Computed values

We ran DFT-LDA on Li2Lu2Pd2SnSi (R3m) (remark: doubtful: it includes the strain energy of another functional's geometry) and found that its formation enthalpy is -0.8 eV per atom.
We ran RPA@PBEsol on CrGa2 (P6/mmm) (remark: doubtful: it includes the strain energy of another functional's geometry) and found that its formation enthalpy is 0.1 eV per atom.
We ran TM on CaLaIrPt (Amm2) and found that its formation enthalpy is -0.6 eV per atom.
We ran r2SCAN meta-GGA on CaY3Ga8 (R3m) and found that its formation enthalpy is -0.6 eV per atom.
We ran r2SCAN meta-GGA on Cs2SrSnGeSe4 (Cm) and found that its formation enthalpy is -1.2 eV per atom.
When ZrTiVN4 (Cmc21) is calculated with r2SCAN meta-GGA, the formation enthalpy is -1.5 eV per atom.
We ran PET-MAD-S 1.6 (machine-learned potential) on ScZr2Cu3Al3 (Amm2) and found that its formation enthalpy is -0.5 eV per atom.
We ran HSE06 hybrid DFT on Sc3CoSn3Ge2 (P-62m) and found that its formation enthalpy is -0.4 eV per atom.
We ran rev-vdW-DF2 on Mg3Sn4GeO8 (Pm) and found that its formation enthalpy is -1.8 eV per atom.
When Li3Sn (Fm-3m) is calculated with PET-MAD-S 1.6 (machine-learned potential), the formation enthalpy is -0.4 eV per atom.
We ran HSE06+D3(BJ) on tantalum trisulfide (TaS3) (P21/m) (remark: doubtful: it includes the strain energy of another functional's geometry) and found that its formation enthalpy is -1.0 eV per atom.
When NiAgAl3 (Cm) is calculated with PET-OMat-S (machine-learned potential), the formation enthalpy is -0.2 eV per atom.
When tin selenide (SnSe) (R-3m) is calculated with HSE06 hybrid DFT (remark: doubtful: it includes the strain energy of another functional's geometry), the formation enthalpy is -0.4 eV per atom. When SnSe (Pnma) is measured, the formation enthalpy is -86.4 kJ/mol.
When HfW2Se8 (P-3m1) is calculated with rev-vdW-DF2, the formation enthalpy is -0.2 eV per atom.
We ran RPA@PBEsol on MnPt4Ni3 (I4/mmm) (remark: doubtful: it includes the strain energy of another functional's geometry) and found that its formation enthalpy is -0.2 eV per atom.
When La3GeN (Pm-3m) is calculated with DFT (PBEsol), the formation enthalpy is -1.0 eV per atom.
We ran HSE06 hybrid DFT on silver perrhenate (AgReO4) (I41cd) (remark: doubtful: it relaxed to a cell whose proportions differ from the given one's by over 8%) and found that its formation enthalpy is -1.3 eV per atom. In experiments on AgReO4 (I41/a), the formation enthalpy is -1.271 eV/atom (evaluated thermochemical data).
We ran DFT-LDA on Cu3AsSeS3 (Amm2) (remark: doubtful: it includes the strain energy of another functional's geometry) and found that its formation enthalpy is -0.3 eV per atom.
When FrRbK2Cl4 (P2/m) is calculated with PET-MAD-S 1.6 (machine-learned potential), the formation enthalpy is -2.2 eV per atom.
When zinc metatitanate (ZnTiO3) (R-3) (R-3 order with 38% unlike pairs) is calculated with DFT (PBEsol), the formation enthalpy is -2.5 eV per atom.
We ran WC on HfZrC2 (P-6m2) (remark: doubtful: it includes the strain energy of another functional's geometry) and found that its formation enthalpy is -0.9 eV per atom.
We ran DFT (PBEsol) on Ni2AuAl4 (R-3m) and found that its formation enthalpy is -0.4 eV per atom.
We ran OFR2 on ScHfP2 (P4/mmm) and found that its formation enthalpy is -1.5 eV per atom.
We ran r2SCAN meta-GGA on Fe7Ni (I4/mmm) and found that its formation enthalpy is 0.0 eV per atom.
When Mg4Zn2STe5 (P3m1) is calculated with r2SCAN meta-GGA, the formation enthalpy is -0.8 eV per atom.
We ran DFT-LDA on Nb3Ni2Si3Ge (Cm) (remark: doubtful: it includes the strain energy of another functional's geometry) and found that its formation enthalpy is -0.5 eV per atom.
When Ir2AgRh3Ni2Al8 (Amm2) is calculated with r2SCAN meta-GGA, the formation enthalpy is -0.8 eV per atom.
When ScPt5As (P4/mmm) is calculated with SCAN+rVV10, the formation enthalpy is -0.9 eV per atom.
When Nb6AlGa (Pm-3) is calculated with PET-MAD-S 1.6 (machine-learned potential), the formation enthalpy is -0.2 eV per atom.
When NbTiMoSe6 (P3m1) is calculated with r2SCAN+rVV10 (remark: doubtful: it includes the strain energy of another functional's geometry), the formation enthalpy is -1.0 eV per atom.
When KO3I (P21/m) is calculated with DFT (PBEsol), the formation enthalpy is -1.1 eV per atom. Experimentally, it has a formation enthalpy of -508.2 kJ/mol (monoclinic, 298 K).
When La4PTe2S (P2/m) is calculated with BEEF-vdW (remark: doubtful: it includes the strain energy of another functional's geometry), the formation enthalpy is -1.8 eV per atom.